r2SCAN predicts that Pb4CdTe5 [I4/mmm] has a median photon energy hν for optical transitions of 2.287 eV. r2SCAN predicts that fcc niobium has a cell volume per atom of 19 Å3/atom. Experiment gives Nb (Im-3m) a volume of 18.07 Å³/atom (diffraction). PBEsol gives Cr3 N4 Nb4 W1 [No. 38] an electronic density of states near the Fermi level (within about 0.4 eV) of 0.375 states/eV per atom, a Hill-averaged shear modulus G$_H$ of 176.9 GPa, a Young's modulus (Voigt–Reuss–Hill average) of 446.2 GPa, a Poisson's ratio (Voigt–Reuss–Hill average) of 0.261, a longitudinal sound velocity v$_l$ (polycrystalline) of 7.613 km s⁻¹ and a transverse acoustic velocity v$_T$ in polycrystalline form of 4.328 km s⁻¹. rVV10 gives C$_{32}$H$_{22}$CuN$_8$O$_4$S$_4$ [No. 1] (P = 4 GPa) a unit-cell edge length a of 6.207 Å, a lattice constant b of 10.04 Å, a unit cell dimension c of 11.39 Å, a density of 1.914 g cm⁻³, an average nearest-neighbor distance ⟨d$_{NN}$⟩ of 1.204 Å and a minimum distance from S to its nearest neighbors of 1.726 Å. In the lab, C32H22CuN8O4S4 (P1) shows a = 6.966, b = 10.574, c = 12.026 Å (single crystal, 293 K, single-crystal X-ray diffraction, on the paper's own axes). rVV10 gives C7H6Bi2 [P21] a lowest Γ-point phonon frequency excluding acoustic modes (imaginary reported as negative) of 13.43 cm⁻¹. PBEsol gives Cs1 F7 Y2 [No. 65] an effective mass of electrons of 0.55 mₑ. r2SCAN gives Pt2Sn5 [R-3m] an incompressibility of 89 GPa. r2SCAN gives ordered In$_{0.5}$Ga$_{0.5}$Sb [No. 65] (remark: doubtful: it relaxed to a cell whose proportions differ from the given one's by over 8%) a cell volume per atom of 25 Å3/atom. rMS-RPBEl gives P2 Rh2 Y1 [No. 129] a cell volume per atom of 16 Å3/atom. r2SCAN predicts that V5RhAl2 [P-4m2] has a density of 6.315 g cm⁻³, an average nearest-neighbor distance ⟨d$_{NN}$⟩ of 2.428 Å, a unit-cell edge length a of 4.737 Å, a unit cell dimension c of 4.823 Å and an average of the 12 shortest interatomic distances from the Al site of 2.664 Å. r²SCAN+rVV10 gives Bi2 S4 Sc1 [No. 166] (in the unit cell of ScBi$_2$Se$_4$) (remark: doubtful: a control may not isolate what it is meant to, or may not be quite as described) an electronic density of states near the Fermi level (within about 0.2 eV) of 0.709 states/eV per atom. HSEsol predicts that Al1 Ga1 In1 Te4 [No. 81] (ordering with P$\bar{4}$ symmetry, 67% of pairs unlike) has a calculated band gap E$_g$ of 0.0 eV. r2SCAN gives Cu2MgCl4 [Aem2] (at 1.5 GPa) (remark: doubtful: this method may have relaxed the cell to another structure than the given one) a m$_h$* (harmonic average over directions) of 1.810 mₑ. r2SCAN predicts that Al5 Rh1 Zr1 [No. 123] (-2.4% (100) biaxial strain, out-of-plane dimension fixed) has an electronic density of states near the Fermi level (within about 0.2 eV) of 0.288 states/eV per atom and a ⟨σ$_∥$⟩ (tension positive) of -8.587 GPa. PET-MAD-S 1.6 (machine-learned potential) gives F8 Li6 Sr1 [No. 148] an incompressibility of 59 GPa. HSE06+D3 gives C10H10Cl2CdN6O2 [P-1] (-1.2% biaxial strain in the (001) plane) a calculated minimum direct energy gap of 3.925 eV.